When a two-dimensional crystal of ZrS$_2$ (+1.5% biaxial strain in its plane) is calculated with DFT (PBEsol), the calculated smallest direct gap is 1.083 eV.

We ran DFT-LDA on Mg3Sn (space group Pm-3m) and found that its density of states within about 0.2 eV of the Fermi level is 0.411 states/eV per atom.

We ran DFT (PBE) on CdZnSi2S6 (space group R3) and found that its calculated band gap is 1.49 eV.

When TiO$_2$ (space group P3$_1$21) (+2% biaxial strain in the (0001) plane) is calculated with GFN1-xTB (tight binding), the volume is 17.3 Å³/atom. As measured, unstrained TiO2 (P42/mnm) has a volume of 10.41 Å³/atom (diffraction).

When monoclinic In$_2$Ge$_2$O$_7$ (at 5 GPa) is calculated with SevenNet-l3i5 (machine-learned potential), the volume is 13.0 Å³/atom. Experiment gives In2Ge2O7 (C2/m) at ambient pressure a volume of 12.54 Å³/atom (diffraction).

We ran DFT (PBE) on AuAgZn$_2$ (space group Fm-3m) and found that its density of states within about 0.2 eV of the Fermi level is 0.244 states/eV per atom and its mean Fermi velocity is 14.13 10⁵ m/s.

When Na$_3$SeS$_2$ (space group P4/mmm) is calculated with DFT (PBE), the volume is 20.0 Å³/atom.

When Li (space group Im-3m) is calculated with DFT (PBE), the density of states within about 0.2 eV of the Fermi level is 0.479 states/eV per atom, the mean Fermi velocity is 8.397 10⁵ m/s, the Drude plasma energy (mean over directions) is 6.719 eV and the resistivity times mean free path, ρλ (mean over directions) is 9.435 10⁻¹⁶ Ω m². Measurements on it find a plasma energy of 6.4 eV (Drude fit to optical data).

When CdMnTe$_2$ (space group Cm) (+3% uniaxial strain along [100]) is calculated with DFT (PBEsol), the lattice constant a is 7.904 Å, the lattice constant b is 4.444 Å, the lattice constant c is 7.728 Å, the density is 5.531 g/cm³, the mean distance to the nearest neighbour is 2.706 Å and the shortest distance from Mn to its first shell of neighbours is 2.673 Å.

We ran DFT-LDA on Ga$_8$P$_2$As$_3$Sb$_3$ (space group P3m1) and found that its volume is 23.9 Å³/atom.

We ran LDA (VWN) on Fe$_2$CoCu (space group P2/m) (+3.6% biaxial strain in the (001) plane) and found that its net moment is 1.69 μB/atom.

We ran HSE06@PBE on Sb$_2$Se$_2$Te (space group R3m) (+1% biaxial strain in the (0001) plane) (remark: doubtful: the step to a band edge, which was taken from another method's bands, may not hold here) and found that its calculated band gap is 0.15 eV.

When a two-dimensional crystal of VSeTe is calculated with DFT (PBE), the largest spin moment on one atom is 1.063 μB.

We ran MACE-MPA-0 (machine-learned potential) on InAuAl$_2$P$_4$ (space group Pmm2) (-1.6% uniaxial strain along [010]) and found that its volume is 22.1 Å³/atom.

We ran r²SCAN0 on ScCu2GaO4 (space group P-3m1) (at 3 GPa) and found that its calculated band gap is 3.64 eV.

We ran PET-MAD-S 1.6 (machine-learned potential) on CsTe2O6 (space group R-3m) (-1% biaxial strain in the (11-20) plane) (remark: doubtful) and found that its energy relative to the unstrained cell is 2.421 meV/atom and its mean in-plane stress, positive in tension is -2.516 GPa.

When CuAlC2O6 (space group R-3) is calculated with revPBE (remark: doubtful: it includes the strain energy of another functional's geometry), the energy of formation is -1.49 eV/atom.

We ran PET-OMat-S (machine-learned potential) on cubic BAs (space group F-43m) (remark: without LO-TO splitting) and found that its top optical phonon is 686 cm-1. As measured, BAs (F-43m) has a highest zone-centre phonon of 697.7 cm⁻¹ (zinc blende, single crystal, Raman spectroscopy).

We ran DFT (PBEsol) on CuAu-ordered InGaSb$_2$ (remark: doubtful) and found that its elastic constant C13 is 35.42 GPa, its elastic constant C33 is 70.29 GPa and its elastic constant C44 is 31.03 GPa.

We ran DFT (PBEsol) on Si$_5$Ge$_3$ (space group P-43m) (-1% biaxial strain in the (110) plane) and found that its energy relative to the unstrained cell is 2.618 meV/atom and its mean in-plane stress, positive in tension is -1.955 GPa.

When CoPt$_2$PdSi$_4$ (space group Pm) (-2% biaxial strain in the (100) plane) is calculated with DFT (PBE), the density of states within about 0.2 eV of the Fermi level is 0.282 states/eV per atom, the energy relative to the unstrained cell is 10.53 meV/atom and the mean in-plane stress, positive in tension is -6.024 GPa.

We ran DFT (PBE) on KNa$_2$PS$_4$ (space group I-42m) (on the lattice of KAg2PS4) and found that its lowest optical phonon at the zone centre (negative if imaginary) is 33.68 cm⁻¹.

We ran MACE-MPA-0 (machine-learned potential) on HfSi$_6$C$_7$ (space group R3m) and found that its energy of formation is -0.15 eV/atom.

When HfTiS$_4$ (space group P2/m) (at 4 GPa) is calculated with HSE06 hybrid DFT (remark: doubtful: the step to a band edge, which was taken from another method's bands, may not hold here), the calculated band gap is 0.26 eV.

We ran DFT (PBEsol) on Mn2ZrTiO6 (space group R3) (+3.6% biaxial strain in the (0001) plane) (remark: not the ground state; doubtful) and found that its energy relative to the unstrained cell is 26.18 meV/atom.

We ran DFT-LDA on Sn5S8Se2 (space group P3m1) and found that its volume is 22.4 Å³/atom.

When Sc2InGaO6 (space group Cm) is calculated with r2SCAN meta-GGA, the calculated band gap is 4.07 eV.

When Ti$_2$Zn (space group I4/mmm) (on the lattice of Hf2Zn) is calculated with DFT (PBE), the density of states within about 0.2 eV of the Fermi level is 1.083 states/eV per atom, the mean Fermi velocity is 2.414 10⁵ m/s, the shear modulus (Hill average) is 35.05 GPa, the Young's modulus (Hill average) is 82.15 GPa, the elastic constant C11 is 86.11 GPa and the elastic constant C12 is 10.96 GPa.

When InAl2BP4 (space group R3m) (on the lattice of InAl2BAs4) is calculated with PET-MAD-S 1.6 (machine-learned potential) (remark: without LO-TO splitting), the top optical phonon is 648 cm-1.

We ran DFT (PBEsol) on Mg$_6$ZnS$_7$ (space group R-3m) (+2% uniaxial strain along [0001]) and found that its lattice constant a is 3.631 Å, its lattice constant c is 63.72 Å, its density is 2.982 g/cm³, its mean distance to the nearest neighbour is 2.582 Å, its shortest distance from Zn to its first shell of neighbours is 2.541 Å and its longest distance from Zn to its first shell of neighbours is 2.541 Å.

When GeC (space group P63/mmc) is calculated with HSE06@PBE, the calculated smallest direct gap is 1.965 eV.

We ran r2SCAN meta-GGA on cubic perovskite BaZrO$_3$ and found that its calculated smallest direct gap is 3.902 eV. When it is measured, the smallest direct gap is 4.89 eV (cubic perovskite, UV-visible transmittance).